| Compound | Space group | Functional | Result | measured |
|---|---|---|---|---|
| GdFeO3 | Pnma | r2SCAN0 | a-axis length 5.579 Å; length of lattice vector b 7.643 Å; cell length c 5.329 Å | a = 5.346, b = 5.6, c = 7.662 Å (orthorhombic perovskite, 293 K, Pbnm setting, powder XRD, on the paper's own axes) |
| Be | P6_3/mmc | r2SCAN+rVV10 | E_coh 3.89 eV/atom | cohesive energy = 324.3 kJ/mol (atomization enthalpy at 298 K) |
| Sn2P2Se6 | P2_1/c | GGA-PBEsol | a-axis length 6.838 Å; length of lattice vector b 7.633 Å; cell length c 11.499 Å; unit-cell angle β 124.95 degrees | a = 6.81, b = 7.679, c = 11.706 Å (diffraction structure determination, on the paper's own axes) |
| scheelite-type MoBaO4 | - | SCAN | calculated min. direct gap 4.49 eV | band gap = 4.43 eV (Urbach fit of absorption edge) |
| rock-salt NaBr | - | HSE06 | K0 20 GPa | bulk modulus = 20.3 GPa (isothermal, static compression) |
| rock-salt BaO | Fm-3m | PBE+D3 | calculated min. direct gap 2.02 eV | smallest direct gap = 3.98 eV (NaCl type, single crystal, 2 K, direct gap at X point) |
| bixbyite In2O3 | - | GGA-PBEsol | formation energy per atom -1.6 eV/atom | formation enthalpy = -222.47 kcal/mol (298 K) |
| NiLaO2 | P4/mmm | r2SCANh | second-order elastic constant C33 267 GPa; second-order elastic constant C44 48.7 GPa; second-order elastic constant C66 96.6 GPa | - |
| Ta2Ba3Se9 | P2_1/c | vdW-DF-cx | a-axis length 7.271 Å; length of lattice vector b 12.287 Å; cell length c 17.455 Å; unit-cell angle β 97.33 degrees | a = 7.358, b = 12.374, c = 17.593 Å (monoclinic Ba3TM2Se9 type, 273 K, single-crystal XRD, on the paper's own axes) |
| B1 SrO | - | vdW-DF-cx | second-order elastic constant C33 188 GPa; second-order elastic constant C44 53.1 GPa; second-order elastic constant C66 53.1 GPa | C44 = 59 GPa (rock salt, single crystal) |
| In3CuK2Se6 | C2/c | r²SCAN | a-axis length 11.545 Å; length of lattice vector b 11.557 Å; cell length c 21.388 Å; unit-cell angle β 97.85 degrees | - |
| Fe2BaSe3 | Pnma | LAK | formation energy per atom -1.1 eV/atom | - |
| M'-TaYO4 | P2/c | B3LYP | V/N 13 A^3/atom | volume = 12.21 Å³/atom (diffraction) |
| β-CdP2 | P4_32_12 | r2SCAN+rVV10 | calculated min. direct gap 1.77 eV | band gap = 2.02 eV (single crystal, 293 K) |
| C15 V2Ta | - | PBE+D3 | formation energy per atom -0.1 eV/atom | - |
| tetragonal zircon BiVO4 | I41/amd | LDA | V/N 14 A^3/atom | volume = 14.63 Å³/atom (diffraction) |